DFT results

Q: What does DFT-PBE give for Co$_2$PdPtCu$_4$ in P4mm (at 10 GPa)?
A: The a-axis lattice constant is 2.644 Å, the c lattice constant is 13.80 Å, the theoretical density is 11.60 g cm⁻³, the average nearest-neighbor distance ⟨d$_{NN}$⟩ is 2.505 Å, the minimum first-shell distance around Pd is 2.573 Å and the first-shell Pd bond distance (max.) is 2.644 Å.

Task: estimate the optB88-vdW result for WMo2ReS8 in P-6m2.
Answer: formation energy from the elements -0.92 eV/atom

Task: estimate the PET-OMat-S (machine-learned potential) result for Al$_4$AsPSb$_2$ in Fmm2.
Answer: isotropic aggregate V$_P$ 5.366 km/s, polycrystalline shear wave velocity 3.070 km/s and Debye characteristic temperature from elastic data 343.4 K

Q: What does DFT-PBE give for NbPt3S6Se2 in P2/m (at 4 GPa) (remark: doubtful)?
A: The DOS near E$_F$ (about ±0.4 eV) is 0.365 states/eV per atom.

Task: estimate the RPBE result for CdTiO2Se in P4/mmm.
Answer: volume 16.6 Å³ per atom

Q: What does MACE-MPA-0 (machine-learned potential) give for cubic BaZrO3 in Pm-3m (started as R3m)?
A: The polycrystalline shear modulus in the Voigt-Reuss-Hill approximation is 85.48 GPa, the isotropic Young's modulus in the Voigt–Reuss–Hill (VRH) scheme is 215.4 GPa, the single-crystal elastic constant C11 is 285.2 GPa, the single-crystal elastic constant C12 is 81.89 GPa, the single-crystal elastic constant C44 is 76.12 GPa and the energy relative to the Pm$\bar{3}$m phase is 0.00 meV atom⁻¹.
In experiments on BaZrO3 (Pm-3m), the shear modulus is 103 GPa (cubic perovskite) and the Young's modulus is 243 GPa.

Task: estimate the DFT-r2SCAN result for MgCdZn$_2$S$_4$ in Amm2 (+3.6% biaxial strain in the (010) plane).
Answer: first-shell Cd bond distance (max.) 2.559 Å and ε$_{zz}$ (z normal to the (010) plane) -2.650 %

Q: What does r2SCANh give for ScAlN$_2$ in P4/mmm?
A: The calculated band gap E$_g$ is 1.81 eV.

Task: estimate the DFT-PBEsol result for WSiC2 in P3m1 (+1.12% shear strain between [11-20] and [0001]).
Answer: average nearest-neighbor distance ⟨d$_{NN}$⟩ 1.940 Å, minimum first-shell distance around C 1.887 Å and first-shell C bond distance (max.) 2.093 Å

Task: estimate the GFN1-xTB (tight binding) result for wurtzite AlP.
Answer: polycrystalline shear modulus in the Voigt-Reuss-Hill approximation 36.84 GPa, isotropic Young's modulus in the Voigt–Reuss–Hill (VRH) scheme 93.62 GPa, single-crystal elastic constant C11 122.1 GPa, single-crystal elastic constant C12 47.78 GPa, single-crystal elastic constant C13 33.20 GPa and single-crystal elastic constant C33 139.7 GPa

Task: estimate the SevenNet-l3i5 (machine-learned potential) result for TiNbO4 in Pmn21.
Answer: min. optical phonon freq. at Γ (imag. as negative) 70.09 1/cm

Q: What does DFT-PBE give for MgNi$_6$Si$_6$ in P6/mmm?
A: The calculated E$_g$ sampled on the k-grid (possibly larger than the full-zone gap, set to 0 when less than 0.1 eV) is 0.00 eV.